First-principles data

Y2ZnAl (P4/mmm) / PET-OMAD-S (machine-learned potential) / elastic stiffness c44: 54.66 GPa / Poisson's ratio from the Hill-averaged bulk and shear moduli: 0.259 / longitudinal wave speed cL in a polycrystal: 4.587 km s⁻¹ / transverse elastic wave velocity in the polycrystal: 2.617 km s⁻¹ / Debye temperature (elastic): 307.8 K
wurtzite GaN (P63mc) / PBEsol / elastic stiffness c44: 92.11 GPa / Poisson's ratio from the Hill-averaged bulk and shear moduli: 0.259 / empirical Vickers hardness estimate: 16.34 GPa / longitudinal wave speed cL in a polycrystal: 7.374 km s⁻¹ / transverse elastic wave velocity in the polycrystal: 4.205 km s⁻¹ / Debye temperature (elastic): 618.9 K; vs observed: C44 = 105 GPa (298 K), Poisson's ratio = 0.23 (biaxial strain, survey of literature data, x-ray lattice strain), Knoop hardness = 10.8 GPa (wurtzite, 300 K), longitudinal speed of sound = 7.8 km/s (from the single-crystal elastic constants), transverse speed of sound = 4.444 km/s (single crystal, average of measured single-crystal elastic constants), Debye temperature = 600 K (wurtzite)